Calculated properties

MACE-MPA-0 (machine-learned potential) run on HfMn3Mg8 (space group P3m1, #156) finished: volume per atom = 21.3 Å3/atom
r2SCAN+D3(BJ) run on Pb4H6Cl10Si4 (space group P-1, #2), -3.6% [100] uniaxial strain finished: volume per atom = 24.9 Å3/atom
r2SCAN meta-GGA run on La3SO3 (space group R-3) finished: volume per atom = 21.0 Å3/atom
GGA-PBEsol run on Y5Pt4 (space group C2/m, #12) finished: volume per atom = 23.3 Å3/atom
HSE06 hybrid DFT run on Ga2S2Te (space group I41md, #109), -0.5% [100] uniaxial strain (remark: doubtful: the cell may not be fully relaxed) finished: volume per atom = 26.1 Å3/atom
PET-OMat-S (machine-learned potential) run on Ti2RhCu3Al2 (space group P3m1) finished: volume per atom = 14.5 Å3/atom
r2SCAN meta-GGA run on Sc5Pt4Li (space group P4/mmm, #123), -1.6% biaxial strain parallel to (001) finished: volume per atom = 18.1 Å3/atom
SevenNet-0 (machine-learned potential) run on ordered Sc3Sn0.5Ge0.5S2 (space group C2/m, #12), -2% [010] uniaxial strain finished: volume per atom = 19.6 Å3/atom
SCAN+rVV10 run on NbRu2Ag (space group P4/mmm, #123) finished: volume per atom = 14.9 Å3/atom
r2SCAN meta-GGA run on ordered SbTeSe0.75S0.25 (space group P1, #1), -3% [010] uniaxial strain finished: volume per atom = 30.9 Å3/atom
GGA-PBEsol run on ordered In0.75Ga0.25P (space group R-3m, #166), under an applied pressure of 3 GPa finished: volume per atom = 18.7 Å3/atom
PBEsol+SOC run on K2TaAlO6 (space group I4/mmm, #139) finished: volume per atom = 11.9 Å3/atom
GGA-PBEsol run on CaHfO3 (space group R-3) finished: volume per atom = 13.3 Å3/atom
r2SCAN meta-GGA run on K2SnAs2 (space group Ibam, #72), -0.8% [010] uniaxial strain finished: volume per atom = 33.9 Å3/atom
HSE06 hybrid DFT run on Pb4CdTe5 (space group I4/mmm, #139), +2% biaxial strain parallel to (001) finished: volume per atom = 34.6 Å3/atom
r2SCAN meta-GGA run on ZrTiPd2Si2 (space group R3m), +1.6% biaxial strain in the (11-20) plane finished: volume per atom = 18.0 Å3/atom
r2SCAN meta-GGA run on PdNi4Cu4In3 (space group P3m1, #156), under an applied pressure of 9 GPa finished: volume per atom = 12.9 Å3/atom
rev-vdW-DF2 run on HfS3 (space group P21/m, #11), -1.5% [100] uniaxial strain finished: volume per atom = 20.0 Å3/atom
r2SCAN+SOC run on In8N7Sb (space group P-4m2, #115) finished: volume per atom = 17.4 Å3/atom
GGA-PBEsol run on η-AuSn4 (space group Ccce, #68), +3.6% [100] uniaxial strain finished: volume per atom = 25.2 Å3/atom [lab value: unstrained AuSn4 (Aea2): volume 24.84 Å³/atom (diffraction)]
PET-OMat-S (machine-learned potential) run on RbPbCl3 (space group R-3, #148) finished: volume per atom = 37.7 Å3/atom
LAK run on TiPtNiGa (space group F-43m, #216) finished: volume per atom = 14.4 Å3/atom
rev-vdW-DF2 run on Ge2Ga2S5 (space group P-3m1, #164) finished: volume per atom = 19.3 Å3/atom
r2SCAN meta-GGA run on alpha-B (space group R-3m), +1.6% biaxial strain in the (11-20) plane finished: volume per atom = 7.4 Å3/atom [lab value: unstrained B (R-3m): volume 7.32 Å³/atom (diffraction)]